Calculated properties

With r2SCAN+rVV10, we obtain for K$_3$BiTe$_3$ (No. 198) an average volume per atom of 38.7 Å³ per atom. Experiment gives K3BiTe3 (P213) a volume of 39.82 Å³/atom (diffraction).